Cu4In7Sn (space group P-43m) by DFT (PBE) => D(E) averaged from about 0.4 eV below to about 0.4 eV above E_F 0.344 states/eV per atom
defect chalcopyrite CdGa2Te4 by DFT-LDA (remark: doubtful) => static ε_r 13.4
MnFePdNi (space group Pmmm, no. 47) by DFT (PBEsol) => magnetic moment per atom 1.86 μ_B/atom
wurtzite InP (space group P63mc) by DFT (PBE) => crystal density 4.595 g/cc, mean NN distance 2.575 Å, lattice parameter along the a axis 4.201 Å, cell length c 6.894 Å, average distance from the P site to its 4 nearest neighbors 2.577 Å; vs observed: InP (F-43m): density 4.78 g/cm³ (single crystal, 298 K); InP (P63mc): a = 4.142, c = 6.801 Å (nanostructure, X-ray diffraction)
cubic Si3N4 by DFT (PBEsol) => static ε_r 12.5; vs observed: Si3N4 (amorphous): static permittivity 7.4 (293 K)
YAlO3 (space group R32, no. 155), +2.4% [1-100] uniaxial strain by DFT (PBEsol) (remark: without LO-TO splitting) => ω_max(Γ) 688 1/cm
WVC2 (space group Pmm2) by revTPSS (remark: doubtful: it includes the strain energy of another functional's geometry) => heat of formation -0.20 eV per atom
AlBN2 (space group Pmma), at 3 GPa by rev-vdW-DF2 => theoretical smallest direct gap 2.751 eV
β-quartz GeO2 (space group P6_222, no. 180) by r2SCAN+D3(BJ) (remark: doubtful) => hole effective mass (harmonic mean over directions) 3.480 m0
elpasolite Cs2LiLaCl6 (space group Fm-3m) by DFT (PBE) => theoretical E_gap 4.71 eV
NiCu (space group P-6m2, no. 187), (0001) in-plane biaxial strain of -2% by MEAM (force field) => E_strained − E_unstrained 11.20 meV/atom, avg. in-plane stress (+ = tension) -8.380 GPa
beta-GaS (space group P63/mmc) by HSE06@PBE => theoretical E_gap 2.27 eV; vs observed: band gap 2.53 eV
2H-SiC, -1.5% [0001] uniaxial strain by r2SCAN meta-GGA => electron band mass 0.35 m0; vs observed: unstrained SiC (alpha, wurtzite, P63mc): electron mass 0.6 m_e (300 K)
PtPdGeSi (space group Pmn2_1, no. 31), -1% [001] uniaxial strain by DFT (PBE) => largest Si–ligand distance in the first coordination shell 2.573 Å, ⟨ε_⊥⟩ 0.360 %
Ni3Cu (space group P-6m2, no. 187) by BLYP => D(E) averaged from about 0.2 eV below to about 0.2 eV above E_F 1.471 states/eV per atom, avg. Fermi velocity v_F 2.185 10⁵ m/s, DOS spin polarization near E_F -75.47 %, maximum atom-resolved spin moment 0.658 μB
PtCoGeSi (space group Pmn2_1, no. 31) by MACE-MPA-0 (machine-learned potential) => heat of formation -0.47 eV per atom
MoSe2, 2D sheet by DFT (PBEsol) => mean NN distance 2.514 Å, vertical height h between the lowest and highest atoms 3.327 Å, lattice parameter along the a axis 3.265 Å, average distance from the Mo site to its 6 nearest neighbors 2.514 Å
Hf4WSi5 (space group R-3m, no. 166) by r2SCAN meta-GGA => heat of formation -0.37 eV per atom
GaPSe4 (space group I-4, no. 82) by GW (G0W0@PBE) => theoretical E_gap 2.57 eV
HfWO5 (space group I4mm, no. 107) by DFT (PBE) => theoretical E_gap 1.55 eV
TaSe2, 2D sheet by WC => D(E) averaged from about 0.2 eV below to about 0.2 eV above E_F 0.798 states/eV per atom
beta-MoSi2 (space group P6_222, no. 180), (0001) in-plane biaxial strain of +1% by PET-OMat-S (machine-learned potential) => E_strained − E_unstrained 2.970 meV/atom, avg. in-plane stress (+ = tension) 3.410 GPa
Sn2CdS3 (space group P-3m1, no. 164) by HSE06 hybrid DFT => theoretical smallest direct gap 0.637 eV
FeCoNi (space group I4mm, no. 107), at 8 GPa by DFT (PBEsol) => density of states at the Fermi level 1.223 states/eV per atom, avg. Fermi velocity v_F 2.528 10⁵ m/s, DOS spin polarization near E_F -69.04 %, maximum atom-resolved spin moment 2.525 μB
NiCr2O4 (space group Fd-3m, no. 227), (001) in-plane biaxial strain of +1.5% by optB88-vdW => magnetic moment per atom 0.57 μ_B/atom; vs observed: unstrained NiCr2O4 (spinel, Fd-3m): saturation moment per atom 0.043 μB
In2GaAlO6 (space group Cm, no. 8) by DFT (PBEsol) => theoretical smallest direct gap 1.419 eV
chalcopyrite CuGaSe2 (space group I-42d), +3% biaxial strain in the (001) plane by DFT (PBE) => average volume per atom 23.4 Å³ per atom; vs observed: unstrained CuGaSe2 (I-42d): volume 21.76 Å³/atom (293 K, diffraction)
Pd2SiGe (space group Pmc2_1, no. 26) by DFT (PBEsol) => heat of formation -0.53 eV per atom
Pd3NiSi8 (space group Pmmm, no. 47) by DFT (PBEsol) => heat of formation -0.32 eV per atom
Al3GaAs4 (space group P-43m, no. 215), (111) in-plane biaxial strain of +3% by DFT (PBE) => average volume per atom 24.8 Å³ per atom
hcp Cu, at 3 GPa by DFT (PBE) (remark: without LO-TO splitting) => ω_max(Γ) 281 1/cm
PrNi4Ge2 (space group P4_2/mnm, no. 136) by DFT (PBE) => heat of formation -0.46 eV per atom